Formula	Space group	Functional	Remark	Result	measured
Hf3AlC (hafnium aluminum carbide)	Pm-3m, no. 221	PBEsol	-	formation energy per atom -0.5 eV/atom	-
bcc Fe	Im-3m	r2SCAN	-	net magnetization 2.7 μ_B/atom	saturation moment per atom 2.2 μB (bcc)
LiAgB2C2	P-3m1, no. 164	SevenNet-l3i5 (machine-learned potential)	doubtful: it relaxed to a cell whose proportions differ from the given one's by over 8%	modulus of rigidity (Hill average) 46.53 GPa; VRH Young's modulus 126.1 GPa; single-crystal elastic constant C11 492.0 GPa; single-crystal elastic constant C12 163.8 GPa; single-crystal elastic constant C13 50.28 GPa; single-crystal elastic constant C33 123.9 GPa	-
Zr2S3Te	P3m1	optB88-vdW	-	calculated band gap 0.0 eV	-